{"compound": "SrAgSF", "space_group": "P4/nmm, #129", "system": "-2.4% [001] uniaxial strain", "method": "PBEsol+D3(BJ)", "energy difference ΔE with respect to the unstrained lattice [meV atom⁻¹]": 1.804, "tension-positive uniaxial stress [GPa]": -1.289}
{"compound": "ordered Zr0.5Ti0.5O2", "space_group": "I-4m2, #119", "system": "-1.5% [001] uniaxial strain", "method": "rigid-ion Morse (force field)", "remark": "without LO-TO splitting", "highest phonon wavenumber at q = 0 (without LO–TO splitting) [cm-1]": 936, "measured": "unstrained Zr0.5Ti0.5O2 (zirconium titanate, Zr/Ti disordered, Pbcn): highest zone-centre phonon = 790 cm⁻¹ (powder, Raman spectroscopy)"}
{"compound": "AlSc2N3", "space_group": "P-3m1", "method": "DFT-PBEsol", "electron effective mass [m₀]": 0.29}
{"compound": "GdH3O3", "space_group": "P63/m, #176", "system": "biaxially strained by -0.5% in the (0001) plane", "method": "DFT-PBE", "magnetic moment per atom [Bohr magnetons per atom]": 1.00, "measured": "unstrained GdH3O3 (P63/m): saturation moment per atom = 0.9986 μB (powder, in a saturating field, 2 K, SQUID magnetisation)"}
{"compound": "TiSiC2", "space_group": "Cm, #8", "system": "external pressure of 3 GPa", "method": "DFT-r2SCAN", "calculated direct band gap [eV]": 1.226}
{"compound": "YbScSi2", "space_group": "Amm2, #38", "system": "biaxially strained by +0.75% in the (100) plane", "method": "SCAN", "electronic DOS in a window of about ±0.2 eV centered on the Fermi energy [states/eV per atom]": 0.536, "Fermi-surface average of v_F [10⁵ m/s]": 3.659}
{"compound": "LiCaNi2Ga2", "space_group": "Cmcm", "method": "DFT-PBE", "V/N [A^3/atom]": 16.3}
{"compound": "CSiO4", "space_group": "Cmmm, #65", "method": "DFT-PBEsol", "remark": "doubtful", "unit-cell parameter b [Å]": 6.167}
{"compound": "C14 Be2Fe", "method": "DFT-PBEsol", "lattice parameter a [Å]": 4.135, "unit-cell edge length c [Å]": 6.727, "D_calc [g/cc]": 4.926, "avg. NN distance r_NN [Å]": 2.155, "measured": "a = 4.212, c = 6.853 Å (MgZn2 type (C14), β form), density = 4.632 g/cm³ (X-ray density)"}
{"compound": "Al2PAs", "space_group": "R3m", "system": "at 2 GPa", "method": "DFT (LDA)", "electron effective mass [m₀]": 0.31}
{"compound": "FeZn13", "space_group": "C2/m, #12", "system": "biaxially strained by +0.5% in the (001) plane", "method": "DFT-r2SCAN", "V/N [A^3/atom]": 14.0, "measured": "unstrained FeZn13 (C2/m): volume = 14.66 Å³/atom (293 K, diffraction)"}
{"compound": "Cr2FeCoO6", "space_group": "R3", "system": "+1% biaxial strain in the (11-20) plane", "method": "SevenNet-0 (machine-learned potential)", "V/N [A^3/atom]": 10.4}
{"compound": "PbMnCl6", "space_group": "Pmma, #51", "system": "at the lattice parameters of PbTiCl6", "method": "DFT-HSE06", "maximum local spin moment [Bohr magnetons]": 4.018}
{"compound": "AgAuNi4Sn4", "space_group": "Pm, #6", "system": "+1.2% [010] uniaxial strain", "method": "DFT (LDA)", "longest center-to-vertex distance in the Ni coordination polyhedron [Å]": 2.800, "mean transverse normal strain [%]": -0.423}
{"compound": "CaCu3Zn2", "space_group": "Cmmm, #65", "system": "biaxially strained by -2% in the (010) plane", "method": "PET-MAD-S 1.6 (machine-learned potential)", "energy difference ΔE with respect to the unstrained lattice [meV atom⁻¹]": 5.454, "mean in-plane normal stress in the tension-positive convention [GPa]": -2.862}
{"compound": "GdCuPb", "space_group": "P63/mmc", "method": "DFT-PBE", "remark": "doubtful", "electronic DOS in a window of about ±0.2 eV centered on the Fermi energy [states/eV per atom]": 0.381, "DOS spin polarization near E_F [%]": -13.34}